As measured, Cd2Nb2O7 (Fd-3m) has a volume of 12.67 Å³/atom (diffraction).
Task: estimate the HSEsol result for Cd<sub>2</sub>Nb<sub>2</sub>O<sub>7</sub> (No. 122).
Answer: V/N 12.4 Å³/atom

Q: What does r2SCAN+D4 give for Al2 Bi1 F3 O3 (P6₃cm)?
A: The rigidity modulus is 43 GPa and the E is 108 GPa.

Task: estimate the r2SCAN+rVV10 result for the (001) surface of NaGaO2 (Pnma).
Answer: surface energy 0.77 J m⁻²

Q: What does DFT (r2SCAN) give for Co<sub>4</sub>Ge<sub>3</sub>As (101) (No. 31)?
A: The surface energy is 1.55 J m⁻².

Task: estimate the DFT (r2SCAN) result for Ba<sub>6</sub>Sn<sub>5</sub>O<sub>16</sub> (001) (No. 139).
Answer: ionisation energy 3.93 eV

Task: estimate the DFT (r2SCAN) result for Zr<sub>2</sub>CoRu (111) (No. 225).
Answer: E<sub>vac</sub> − E<sub>F</sub> 3.36 eV

Q: What does HSEsol give for BaY<sub>2</sub>Te<sub>4</sub> (No. 62)?
A: The calculated minimum direct band gap is 1.28 eV, the calculated band gap including spin-orbit coupling is 1.04 eV, the theoretical density is 5.68 g/cc and the formation energy ΔE<sub>cp</sub> relative to the most competing phases is -40 meV/atom.

Q: What does DFT (r2SCAN) give for Zr<sub>3</sub>Si<sub>2</sub>As<sub>4</sub> (No. 59)?
A: The theoretical density is 6.32 g/cc, the formation energy ΔE<sub>cp</sub> relative to the most competing phases is 35 meV/atom, the atomisation energy per atom is 5.09 eV/atom and the N(E<sub>F</sub>) is 0.28 per eV per atom.

Q: What does hybrid DFT (HSE06) give for Be4ZrN4 (Cmcm)?
A: The calculated minimum direct band gap is 3.86 eV.

Task: estimate the DFT (r2SCAN) result for MgBeF<sub>4</sub> (No. 88).
Answer: E<sub>form</sub> -3.59 eV/atom

Q: What does DFT (r2SCAN) give for Ta<sub>2</sub>VIr<sub>2</sub>PtAl<sub>2</sub>Sb (No. 119)?
A: The E<sub>form</sub> is -0.68 eV/atom.

Task: estimate the DFT (r2SCAN) result for the (10-2) surface of AgVWO6 (P-1).
Answer: surface energy 0.40 J m⁻²

Task: estimate the DFT (r2SCAN) result for the (10-13) surface of YCuSb (P63/mmc).
Answer: surface energy 1.14 J m⁻²

Q: What does DFT (r2SCAN) give for Lu<sub>3</sub>Bi(BO<sub>3</sub>)<sub>4</sub> (No. 146)?
A: The B<sub>0</sub> is 98 GPa.

Q: What does r2SCANh give for MgZn<sub>3</sub>Se<sub>4</sub> (No. 215)?
A: The calculated minimum direct band gap is 2.72 eV, the calculated band gap including spin-orbit coupling is 2.60 eV, the theoretical density is 4.72 g/cc and the formation energy ΔE<sub>cp</sub> relative to the most competing phases is 14 meV/atom.

Task: estimate the DFT (r2SCAN) result for AgTaMoS4 (Cmcm).
Answer: total magnetic moment per atom 0.00 μB per atom

Q: What does DFT (r2SCAN) give for Sc7O3N4 (R-3m)?
A: The total magnetic moment per atom is 0.00 μB per atom.

Task: estimate the DFT (r2SCAN) result for TaW<sub>2</sub>Mo<sub>5</sub>Ge<sub>4</sub>Si<sub>12</sub> (No. 123).
Answer: theoretical density 8.24 g/cc, formation energy ΔE<sub>cp</sub> relative to the most competing phases 49 meV/atom, atomisation energy per atom 5.47 eV/atom and N(E<sub>F</sub>) 0.11 per eV per atom

Task: estimate the DFT (r2SCAN) result for La<sub>7</sub>NdBi<sub>7</sub>IO<sub>32</sub> (No. 1) (spin polarisation off).
Answer: theoretical density 7.51 g/cc

Task: estimate the DFT (r2SCAN) result for MnOs2 (Cmcm).
Answer: V/N 13.5 Å³/atom

Measurements on VO (Fm-3m) find a volume of 8.74 Å³/atom (diffraction).
Task: estimate the r2SCAN+U result for VO (No. 12).
Answer: V/N 10.7 Å³/atom

Task: estimate the DFT (r2SCAN) result for LuCo<sub>2</sub>B<sub>2</sub> (001) (No. 139) (spin polarisation off).
Answer: surface energy 2.19 J m⁻²

Task: estimate the hybrid DFT (HSE06) result for RbNaLi<sub>6</sub>Si<sub>8</sub>O<sub>20</sub> (No. 12).
Answer: calculated minimum direct band gap 6.17 eV

Task: estimate the DFT (r2SCAN) result for La<sub>4</sub>IrCu<sub>2</sub>Si<sub>3</sub>HCl (No. 156).
Answer: theoretical density 6.49 g/cc, formation energy ΔE<sub>cp</sub> relative to the most competing phases 20 meV/atom, atomisation energy per atom 5.03 eV/atom and N(E<sub>F</sub>) 0.38 per eV per atom

Task: estimate the DFT (r2SCAN) result for Rh<sub>5</sub>Si<sub>3</sub> (No. 55).
Answer: B<sub>0</sub> 209 GPa

Q: What does DFT (r2SCAN) give for CsGdF<sub>4</sub> (No. 51)?
A: The V/N is 19.7 Å³/atom.

Task: estimate the hybrid DFT (HSE06) result for PdAlGe<sub>2</sub>Ir<sub>2</sub>Te<sub>3</sub> (No. 14).
Answer: calculated minimum direct band gap 0.97 eV

Q: What does DFT (r2SCAN) give for the (111) surface of Tm3Sc2Ru2 (C2/c)?
A: The E<sub>vac</sub> − E<sub>F</sub> is 2.84 eV.

Q: What does DFT (r2SCAN) give for Ba<sub>2</sub>WRe<sub>2</sub>O<sub>12</sub> (No. 4)?
A: The V/N is 21.6 Å³/atom.

Q: What does DFT (r2SCAN) give for Rb3Mg4Au3Sb2O12 (C2/m)?
A: The rigidity modulus is 50 GPa and the E is 131 GPa.

Q: What does r2SCAN+rVV10 give for the (11-21) surface of Ba2O (P-3m1)?
A: The surface energy is 0.28 J m⁻².

Task: estimate the DFT (r2SCAN) result for TlIn<sub>3</sub>Ga<sub>4</sub>N<sub>8</sub> (No. 81).
Answer: theoretical density 7.22 g/cc, formation energy ΔE<sub>cp</sub> relative to the most competing phases 144 meV/atom and atomisation energy per atom 3.91 eV/atom